Computed values

W2Mo2Ni (P1), +1.5% (001) biaxial strain; PET-OMat-S (machine-learned potential); E(ε) − E(0) 4.523 meV per atom; average of the two in-plane principal stresses (tension taken as positive) 3.091 GPa
CaInVF6 (P312); HSE06; mean atomic volume 18.3 Å³/atom
wurtzite InP (P63mc), +0.75% [0001]/[1-100] shear strain; OFR2; orientationally averaged effective hole mass (harmonic average) 0.177 m_e; E(ε) − E(0) 0.126 meV per atom; shear stress 0.198 GPa; vs expt.: InP (P63mc): hole mass = 0.81 m_e (nanostructure, along c, magneto-photoluminescence up to 29 T)
Hf3TaCu4 (P4/mmm); PBEsol; E_form -0.03 eV per atom
Co2Cu4AgAl (Pmm2); PBEsol; net magnetization 0.20 Bohr magnetons per atom
In4GaP4Bi (R3m); HSEsol; calculated band gap 0.00 eV
21H-SiC (P3m1), -2% biaxial strain in the (0001) plane; SevenNet-0 (machine-learned potential); mean atomic volume 10.2 Å³/atom; vs expt.: unstrained SiC (R3m): volume = 10.34 Å³/atom (diffraction)
Fe2Si (P-62m), at 3 gigapascals; WC; N(E) within ~0.2 eV of E_F 0.776 states/eV per atom; spin polarization around the Fermi energy -35.99 %; highest spin moment of any atom 2.049 μ_B
CaRhBr6 (R-3); SevenNet-l3i5 (machine-learned potential); mean atomic volume 29.9 Å³/atom
NaCuGa2Te4 (I-42m); r2SCAN; E_form -0.45 eV per atom
CsVN2 (Fd-3m), -1% uniaxial strain along [110]; PBEsol; E(ε) − E(0) 0.738 meV per atom; uniaxial stress σ (positive in tension) -1.253 GPa
chalcopyrite CuGaSe2 (I-42d); PBE0; calculated band gap 1.97 eV; vs expt.: band gap = 1.68 eV (chalcopyrite, 300 K)
WRe2S2Se2Te2 (P3m1); r2SCAN+rVV10; mean atomic volume 21.2 Å³/atom
TaCr2C2 (R-3m); PBEsol; mean atomic volume 10.3 Å³/atom
Na3CrBr6 (P-31c); r2SCAN+rVV10 (remark: doubtful: it includes the strain energy of another functional's geometry); E_form -1.66 eV per atom
1T-PtS2 (P-3m1), +6.75% shear strain between [11-20] and [0001]; SevenNet-0+D3(BJ) (machine-learned potential); E(ε) − E(0) 1.851 meV per atom; shear stress 0.577 GPa
Zr2NiGeSi (C2/m), -1.2% (001) biaxial strain; HISS; N(E) within ~0.2 eV of E_F 0.394 states/eV per atom
C22H17N (C2), at 4 gigapascals; TPSSh; calculated band gap 3.37 eV
Ta5Cr4 (I4/mmm), lattice fixed to that of Ta5W4; r2SCAN; N(E) within ~0.2 eV of E_F 0.996 states/eV per atom
Sn5Se2I6 (C2/m); rev-vdW-DF2; mean atomic volume 35.4 Å³/atom
BaPd2Si2 (P4/nmm); PBEsol; mean atomic volume 19.4 Å³/atom
PbMnZnF6 (P312); B3LYP; net magnetization 0.56 Bohr magnetons per atom
RbInS2 (R-3m); PET-OMat-S (machine-learned potential); elastic stiffness constant C44 21.10 GPa; VRH Poisson's ratio 0.296; polycrystalline P-wave velocity 4.050 km s⁻¹; transverse sound velocity v_t of the polycrystalline aggregate 2.181 km s⁻¹; Debye temperature (elastic) 244.3 K
Ca2Ga2O5 (Ima2), +2% biaxial strain in the (001) plane, other dimensions held; PET-OMat-S (machine-learned potential); E(ε) − E(0) 9.043 meV per atom; average of the two in-plane principal stresses (tension taken as positive) 5.515 GPa
In2Au2Sn3 (I4/mmm); LDA; N(E) within ~0.2 eV of E_F 0.416 states/eV per atom
N2O (Pnma), +1.12% shear strain between [001] and [100]; r2SCAN+D3(BJ); E(ε) − E(0) -0.259 meV per atom; shear stress 0.056 GPa
HfSeTe (I212121); PBEsol; calculated band gap 1.02 eV
Mn5Pt3 (P4/mmm); PBEsol (remark: doubtful); calculated band gap 0.00 eV
NiAgAl2 (Fm-3m); EAM (force field); mean atomic volume 15.9 Å³/atom
MgPb2Sn2Te5 (R3m); PBEsol (remark: doubtful: the gap is so narrow that the bands may be inverted); electron effective mass m* 0.13 m_e
HfSSe (P2); HSE06+D3(BJ); calculated E_g (direct) 2.788 eV
YSc4GaN6 (P2/m), ε_[100] = +1.5%, uniaxial; r2SCAN; longest center-to-vertex distance in the N coordination polyhedron 2.411 Å; average strain perpendicular to the loading direction -0.276 %